{"compound": "AuMg2Ac", "space_group": "Cmcm, orthorhombic", "method": "DFT-r2SCAN", "interband ε2 (0.5 eV)": 56, "interband ε2 (0.75 eV)": 46, "interband ε2 (1 eV)": 32, "interband ε2 (1.25 eV)": 27, "interband ε2 (1.5 eV)": 28, "interband ε2 (2 eV)": 25}
{"compound": "PbMnO(BO3)", "space_group": "Pnma", "method": "r2SCAN+U", "electron effective mass [m_e]": 1.30}
{"compound": "GaRh3Y3", "space_group": "Cmcm, orthorhombic", "method": "DFT-r2SCAN", "field gradient Vzz (Ga) [×10²¹ V/m²]": 12.4, "field gradient's asymmetry (Ga)": 0.40, "quadrupole coupling size (Ga) [MHz]": 51.4, "highest NQR line (Ga) [MHz]": 26.4}
{"compound": "W2Ti", "space_group": "I4/mmm, tetragonal", "method": "DFT-r2SCAN", "absorption of a small sphere in water (400 to 700 nm) [μm²/μm³]": 11, "absorption of a small sphere in water (700 to 1350 nm) [μm²/μm³]": 4.8}
{"compound": "C14H17N3O3", "space_group": "P-1, triclinic", "method": "DFT-r2SCAN", "r2SCAN gap without the coupling [eV]": 1.57}
{"compound": "La2SbTe", "space_group": "Pmmn", "system": "121Sb Mössbauer spectrum", "method": "r2SCAN+rVV10", "isomer shift against InSb (Sb) [mm/s]": 1.18, "quadrupole coupling (Sb) [mm/s]": -0.98, "field gradient Vzz (Sb) [×10²¹ V/m²]": 2.24, "field gradient's asymmetry (Sb)": 0.69}
{"compound": "Rh2Sr6NI3", "space_group": "C2/m, monoclinic", "method": "r2SCAN+rVV10", "electrons per atom (filled shells, Rh 4d)": 9.2, "band centre from the valence band top (filled shells, Rh 4d) [eV]": -0.73, "electrons per atom (filled shells, N 2p)": 4.8, "band centre from the valence band top (filled shells, N 2p) [eV]": -1.24, "electrons per atom (filled shells, I 5p)": 5.7, "band centre from the valence band top (filled shells, I 5p) [eV]": -4.02}
{"compound": "GaSrLiP2", "space_group": "C2/m, monoclinic", "method": "DFT-r2SCAN", "energy above hull [meV/atom]": 59, "cohesive energy [eV/atom]": 3.51, "density [g/cm³]": 3.58}
{"compound": "PdZrGe", "space_group": "P2_1/m, monoclinic", "method": "DFT-r2SCAN", "states at the Fermi level [per eV per atom]": 0.26}
{"compound": "Sc4As3Te", "space_group": "Cmmm, orthorhombic", "method": "DFT-r2SCAN", "colour CIELAB (L*)": 67, "colour CIELAB (a*)": 0.00, "colour CIELAB (b*)": -2, "colour CIELAB (C*)": 2}
{"compound": "Ni6MgAs3P", "space_group": "P-6m2, hexagonal", "method": "DFT-r2SCAN", "plasma frequency [eV]": 3.49, "rms Fermi velocity [×10⁵ m/s]": 3.43, "resistivity times mean free path [×10⁻¹⁶ Ω m²]": 14.8, "lowest plasma frequency [eV]": 3.09, "highest plasma frequency [eV]": 4.19, "resistivity times mean free path along best axis [×10⁻¹⁶ Ω m²]": 11.6}
{"compound": "ordered Mg0.5Zn1.5Ag3", "space_group": "P2_1/m, monoclinic", "method": "DFT-r2SCAN", "states at the Fermi level per eV per atom of its element (Ag 4d)": 0.037, "states at the Fermi level per eV per atom of its element (Zn 3d)": 0.005}
{"compound": "CoMn4O8", "space_group": "R-3m", "method": "r2SCAN+U", "formation energy [eV/atom]": -1.78}
{"compound": "Hg2SeIBr", "space_group": "C2/m, monoclinic", "method": "r2SCAN+rVV10", "mean Bader basin volume (Hg) [Å³]": 26.3, "mean Bader basin volume (Se) [Å³]": 29.9, "mean Bader basin volume (I) [Å³]": 45.1, "mean Bader basin volume (Br) [Å³]": 35.3}
{"compound": "WCr2F8", "space_group": "P-1, triclinic", "method": "r2SCAN+U shifted to the HSE06 gap", "refractive index at long wavelengths": 1.63, "electronic permittivity": 2.66, "refractive index at 589 nm": 1.69, "birefringence at long wavelengths": 0.072, "birefringence at 589 nm": 0.166, "onset of direct absorption at 1 per μm [eV]": 2.28}
{"compound": "Tutton salt Rb2Zn(SeO4)2·6H2O", "experiment": "volume = 11.69 Å³/atom (293 K, diffraction)", "method": "DFT-r2SCAN", "volume [Å³/atom]": 11.6}
{"compound": "Ga2RhLa8", "space_group": "C2/m, monoclinic", "method": "DFT-r2SCAN", "mean Bader basin volume (La) [Å³]": 29.2, "mean Bader basin volume (Rh) [Å³]": 32.4, "mean Bader basin volume (Ga) [Å³]": 33.1}
{"compound": "CaGa2S4", "space_group": "P21/c", "experiment": "volume = 22.55 Å³/atom (270 K, diffraction)", "method": "DFT-r2SCAN", "volume [Å³/atom]": 22.8}
{"compound": "Al2GeBr8", "space_group": "C2/m, monoclinic", "method": "r2SCAN+rVV10 shifted to the HSE06 gap", "onset of direct absorption at 1 per μm [eV]": 4.40, "calculated onset above band gap [eV]": 0.16, "onset of direct absorption at 10 per μm [eV]": 4.43, "direct absorption at 589 nm [per μm]": 0.00, "efficiency of an ideal solar cell 0.5 μm thick by direct absorption [%]": 0.0}
{"compound": "AgPtLa2", "space_group": "P4/mmm, tetragonal", "method": "DFT-r2SCAN", "permittivity at 633 nm (ε1)": 2.5, "permittivity at 633 nm (ε2)": 15}
{"compound": "Ca3Sn", "space_group": "P63/mmc", "method": "DFT-r2SCAN", "mean interband ε2 from 800 to 2500 nm": 12}
{"compound": "Sc3Mg3Zn2", "space_group": "R3m", "method": "DFT-r2SCAN", "shear modulus [GPa]": 35.8, "Young's modulus [GPa]": 89.3, "Poisson ratio": 0.25, "density [g/cm³]": 3.48, "hydrostatic bulk modulus [GPa]": 59.3, "universal anisotropy index": 1.7}
{"compound": "TbFe3(BO3)4", "space_group": "P3121", "method": "r2SCAN+U shifted to the HSE06 gap", "remark": "4f levels left out", "onset of direct absorption at 1 per μm [eV]": 3.85, "calculated onset above band gap [eV]": 0.08, "onset of direct absorption at 10 per μm [eV]": 4.13, "direct absorption at 589 nm [per μm]": 0.00, "efficiency of an ideal solar cell 0.5 μm thick by direct absorption [%]": 0.2}
{"compound": "ordered Sr0.5Ca0.5In2O4", "space_group": "R3m, rhombohedral", "method": "DFT-r2SCAN", "electron density of states mass [m_e]": 0.23, "effective density of conduction states at 300 K [per cm³]": 2.9e+18, "distance to the next conduction band [eV]": 4.00, "hole mass [m_e]": 8.0, "hole density of states mass [m_e]": 17, "effective density of valence states at 300 K [per cm³]": 1.8e+21}